DFT results

PBE run on CoCu (space group R-3m) finished: magnetic moment per atom = 0.83 μB/atom
PBEsol run on cubic Fe4Co3Mn (space group #229) finished: magnetic moment per atom = 2.17 μB/atom
PBEsol run on rhombohedral PdPtNi2 (space group #166) finished: magnetic moment per atom = 0.51 μB/atom
SCAN run on orthorhombic Fe2CoNiB2 (space group #42), +2.25% (001) biaxial strain finished: magnetic moment per atom = 1.02 μB/atom
PBE run on orthorhombic NiCu (space group #59), ε_biax = +1.5% in the (001) plane, all other strains zero finished: magnetic moment per atom = 0.15 μB/atom
rev-vdW-DF2 run on hexagonal RhCo (space group #187), ε_biax = +3% in the (0001) plane, all other strains zero finished: magnetic moment per atom = 1.26 μB/atom
LDA run on trigonal VSSe (space group #156), +1.6% (0001) biaxial strain finished: magnetic moment per atom = 0.00 μB/atom
r2SCAN run on orthorhombic NaGeVO4 (space group #62) finished: magnetic moment per atom = 0.00 μB/atom
vdW-DF-cx run on ScVCl6 (space group P-31m) finished: magnetic moment per atom = 0.25 μB/atom
SCAN run on orthorhombic TiVO4 (space group #65) finished: magnetic moment per atom = 0.17 μB/atom
RPBE run on trigonal Co2Cu (space group #164) finished: magnetic moment per atom = 1.11 μB/atom
PBEsol run on orthorhombic Fe2PtCo (space group #47), in the Fe2PtPd lattice finished: magnetic moment per atom = 1.89 μB/atom
PBEsol run on trigonal LaCeO3 (space group #156) finished: magnetic moment per atom = 0.20 μB/atom
PBE run on CrPd2NiB2 (space group C222) finished: magnetic moment per atom = 0.24 μB/atom
mBJ run on CdCl2-type NiCl2 finished: magnetic moment per atom = 0.67 μB/atom
PBE run on tetragonal CaCoNiP2 (space group #119), ε_[001] = +3.6%, uniaxial finished: magnetic moment per atom = 0.20 μB/atom
PBEsol run on tetragonal ordered Sr0.5Ca0.5RuO3 (space group #121) finished: magnetic moment per atom = 0.33 μB/atom
PBEsol+U run on Cd2Mn3O8 (space group C2/m), +1.5% biaxial strain in the (010) plane finished: magnetic moment per atom = 0.69 μB/atom
PBE+U run on monoclinic NaFeO2 (space group #12), -1% (001) biaxial strain finished: magnetic moment per atom = 0.00 μB/atom; vs measured: unstrained NaFeO2 (R-3m): saturation moment per atom = 1.25 μB (in a saturating field, pulsed-field magnetization to 25 T)
LDA run on hexagonal VW2MoS8 (space group #187) finished: magnetic moment per atom = 0.00 μB/atom
r2SCAN run on tetragonal TaVSe5 (space group #107) finished: magnetic moment per atom = 0.13 μB/atom
PBEsol run on tetragonal CeLaSb2Te2 (space group #99), under uniaxial strain of -1.5% in the [100] direction, other dimensions fixed finished: magnetic moment per atom = 0.10 μB/atom
vdW-DF2 run on orthorhombic KTiOSe (space group #25) finished: magnetic moment per atom = 0.25 μB/atom
PBE+U run on CaCo2O3 (space group Pmmn) finished: magnetic moment per atom = 0.00 μB/atom
r2SCAN run on monoclinic Ba5Ni4NO13 (space group #6) finished: magnetic moment per atom = 0.22 μB/atom
PBE run on orthorhombic Ti2NbVO8 (space group #71), -0.8% (010) biaxial strain finished: magnetic moment per atom = 0.17 μB/atom
optB86b-vdW run on hexagonal ScMn6Sn4Ge2 (space group #191) finished: magnetic moment per atom = 0.92 μB/atom
PBEsol run on lithium niobate-type TiFeO3, +2.25% (0001) biaxial strain finished: magnetic moment per atom = 0.80 μB/atom
PBEsol run on FeCo5 (space group Cm) finished: magnetic moment per atom = 1.69 μB/atom
RPBE run on HCrO2 (space group Pm), +1.2% uniaxial strain along [001] finished: magnetic moment per atom = 0.00 μB/atom
HSE06 run on cubic SrMnO3 (space group #221), 4.5 GPa finished: magnetic moment per atom = 0.60 μB/atom
PBE run on monoclinic Ba2TiRuO6 (space group #12) finished: magnetic moment per atom = 0.19 μB/atom